DFT results

Task: estimate the SCAN result for AgPt4Zn3 (space group I4/mmm, tetragonal) (using the MgPt4Zn3 cell parameters).
Answer: calculated band gap 0.0 eV

Q: What does vdW-DF2 give for Nb3SnS5Se3 (space group P3m1, trigonal)?
A: The density of states within about 0.4 eV of the Fermi level is 0.533 states/eV per atom.

Task: estimate the GGA-PBEsol result for Ti (space group R-3m) (-0.8% uniaxial strain along [1-100]).
Answer: volume 17 Å³/atom
When unstrained Ti (P63/mmc) is measured, the volume is 17.64 Å³/atom (diffraction).

Task: estimate the GGA-PBEsol result for RbIBr2 (space group R-3m, rhombohedral).
Answer: lowest optical phonon at the zone centre (negative if imaginary) 45.17 cm⁻¹, mean electronic relative permittivity 2.840, long-wavelength refractive index (mean over directions) 1.685 and birefringence (extraordinary less ordinary index) 0.595

Task: estimate the HSE06 result for Pb4O2TeSe (space group Amm2).
Answer: onset of strong absorption (10 per μm) 1.842 eV, reflectance at 589 nm 45.83 %, refractive index at 589 nm 4.569, extinction coefficient at 589 nm 1.650, refractive index at 193 nm 1.105 and extinction coefficient at 193 nm 1.953

Task: estimate the SOGGA result for Sr2AgO2I (space group R-3m, rhombohedral).
Answer: static dielectric constant 8

Q: What does WC give for Ga2CuAgO4 (space group P-6m2, hexagonal) (remark: doubtful)?
A: The hole mass (harmonic mean over directions) is 4.996 m_e.

Q: What does rSCAN give for Sr4PbSeI2 (space group P2/m, monoclinic) (using the Ba4PbSeI2 cell parameters)?
A: The calculated smallest direct gap is 0.146 eV.